KFeSe2 (C2/c), +0.75% biaxial strain in the (001) plane
functional: GGA-PBEsol
largest spin moment on one atom: 2.698 μB
energy relative to the unstrained cell: 0.261 meV/atom
mean in-plane stress, positive in tension: 0.283 GPa
measured: unstrained KFeSe2 (C2/c): ordered moment = 3 μB (for Fe, give or take 0.2)

BaSnTi2O6 (P4/mmm)
functional: PBE+U
volume: 13.0 Å³ per atom

rhombohedral scandium chromite (#161)
functional: GGA-PBE
formation energy: -2.72 eV per atom

rhombohedral Al₃Co (#166)
functional: EAM (force field)
remark: doubtful: it relaxed to a cell whose proportions differ from the given one's by over 8%
lowest optical phonon at the zone centre (negative if imaginary): 98.16 cm⁻¹

trigonal PtS₆SnTa (#156), under uniaxial strain of -1% in the [11̄00] direction
functional: rev-vdW-DF2
lattice constant a: 3.513 Å
lattice constant c: 17.00 Å
density: 6.242 g/cm³
mean distance to the nearest neighbour: 2.479 Å
shortest distance from Pt to its first shell of neighbours: 2.387 Å
longest distance from Pt to its first shell of neighbours: 2.394 Å

trigonal HfN₃Ti₂ (#164), biaxially strained by +1.6% in the (112̄0) plane
functional: optB88-vdW
density of states within about 0.2 eV of the Fermi level: 0.369 states/eV per atom

BaSrNiSbO6 (F-43m), on the lattice of BaSrNiBiO6
functional: GGA-PBEsol
remark: doubtful
density of states within about 0.2 eV of the Fermi level: 0.263 states/eV per atom

monoclinic B₄Co₂FeNi (#6), (010) in-plane biaxial strain of +2%, no out-of-plane cell relaxation
functional: MS2
theoretical band gap: 0.00 eV

zinc-blende Si₀.₅Sn₀.₅
functional: PW91
volume: 28.3 Å³ per atom

TaW4N5 (P-6m2)
functional: GGA-PBEsol
density: 16.05 g/cm³
mean distance to the nearest neighbour: 2.183 Å
lattice constant a: 2.862 Å
lattice constant c: 14.39 Å
mean distance from the W site to its 6 nearest neighbours: 2.188 Å

tetragonal ordered Mg₀.₂Zn₀.₈O (#119), ε = -2.25% along [001], all other strain components zero
functional: SevenNet-0 (machine-learned potential)
energy relative to the unstrained cell: 2.928 meV/atom
uniaxial stress, positive in tension: -3.380 GPa

tetragonal MoN₂V (#123), P = 2.5 GPa
functional: GGA-PBE
theoretical band gap: 0.00 eV